{"formula": "Ag3NiPt2", "sg": "No. 12", "xc": "r2SCAN+rVV10", "density of states within about 0.2 eV of the Fermi level [states/eV per atom]": 0.563}
{"formula": "InCd2Rh3", "sg": "No. 123", "xc": "MS0", "computed band gap [eV]": 0.00}
{"formula": "pyrochlore Zr2La2O7", "xc": "RS-DDH", "computed smallest direct gap [eV]": 6.199}
{"formula": "C7H6N4S", "sg": "P-1", "case": "at 1 GPa", "xc": "rVV10", "volume [Å³ per atom]": 9.9, "measured": "C7H6N4S (P-1) at ambient pressure: volume 11.13 Å³/atom (100 K, diffraction)"}
{"formula": "FeSn", "sg": "C2/m", "case": "spins alternating (010) planes", "xc": "PBEsol", "density of states within about 0.4 eV of the Fermi level [states/eV per atom]": 0.909, "largest spin moment on one atom [μB]": 2.000, "energy relative to the ferromagnetic start [meV per Fe atom]": 76.66, "measured": "FeSn (hexagonal kagome (CoSn type), P6/mmm): ordered moment 1.85 μB (for Fe, 100 K)"}
{"formula": "ordered Mg0.5Hg0.5PbP2", "sg": "No. 82", "xc": "PBEsol", "remark": "without LO-TO splitting", "top optical phonon [cm⁻¹]": 354}
{"formula": "V8O15", "sg": "P-1", "case": "+0.75% uniaxial strain along [010]", "xc": "SevenNet-l3i5 (machine-learned potential)", "volume [Å³ per atom]": 10.6, "measured": "unstrained V8O15 (P-1): volume 9.90 Å³/atom (diffraction)"}
{"formula": "ordered Rb0.5K0.5Br0.5I0.5", "sg": "No. 123", "case": "under biaxial strain of -1.6% in the (110) plane", "xc": "PBE0@PBE", "computed smallest direct gap [eV]": 5.952}
{"formula": "Y2ZnSiN4", "sg": "No. 121", "xc": "r2SCAN", "hole mass (harmonic mean over directions) [m_e]": 1.461}
{"formula": "SrBF5", "sg": "Pmn21", "xc": "HSE06", "computed smallest direct gap [eV]": 10.10, "median energy of the optical transitions [eV]": 19.93}
{"formula": "RuY2LiO6", "sg": "No. 12", "case": "10 GPa", "xc": "HSE06", "longest distance from O to its first shell of neighbours [Å]": 2.182, "change in volume [%]": -7.805}
{"formula": "NaCl-type MgTe", "case": "+1% uniaxial deformation along [001], cell otherwise fixed", "xc": "HSE06+BSE", "reflectance at 589 nm [%]": 30.14, "refractive index at 589 nm": 3.435}
{"formula": "Sc4IrCo", "sg": "P4/mmm", "xc": "TPSS", "energy of formation [eV per atom]": -0.44}
{"formula": "Sc4NO3", "sg": "No. 221", "xc": "RPA@r2SCAN", "energy of formation [eV per atom]": -2.86}
{"formula": "CdMg2S2Te", "sg": "No. 36", "case": "under biaxial strain of +3% in the (001) plane", "xc": "HSE06", "lattice constant a [Å]": 13.17, "lattice constant b [Å]": 7.504, "lattice constant c [Å]": 6.656, "density [g/cm³]": 3.563, "mean distance to the nearest neighbour [Å]": 2.555, "shortest distance from Te to its first shell of neighbours [Å]": 2.832}
{"formula": "Hf2V2SiGe", "sg": "I4mm", "xc": "r2SCAN", "volume [Å³ per atom]": 16.1}
{"formula": "In5La4O13", "sg": "No. 55", "xc": "r2SCAN+D4", "volume [Å³ per atom]": 14.1}
{"formula": "AgAu3O4", "sg": "P-1", "case": "P-1 order with 46% unlike pairs", "xc": "r2SCAN", "remark": "doubtful", "energy of formation [eV per atom]": -0.17}
{"formula": "CuCoIrW", "sg": "No. 216", "xc": "r2SCAN", "energy of formation [eV per atom]": 0.03}
{"formula": "ZnScInO4", "sg": "No. 160", "case": "under biaxial strain of -1% in the (0001) plane", "xc": "optB86b-vdW", "hole mass (harmonic mean over directions) [m_e]": 1.760}
{"formula": "LiSeAsS", "sg": "No. 8", "xc": "GAM", "remark": "doubtful", "mean electronic relative permittivity": 14.45, "long-wavelength refractive index (mean over directions)": 3.801}
{"formula": "AlBa2SbO6", "sg": "No. 225", "xc": "MACE-MPA-0 (machine-learned potential)", "volume [Å³ per atom]": 13.2}
{"formula": "AuCs5O2Te", "sg": "No. 123", "xc": "HSE06", "computed band gap [eV]": 2.19}
{"formula": "Cd6S5Te", "sg": "R3", "case": "+0.5% uniaxial strain along [1-100]", "xc": "HSE06", "computed band gap [eV]": 1.88}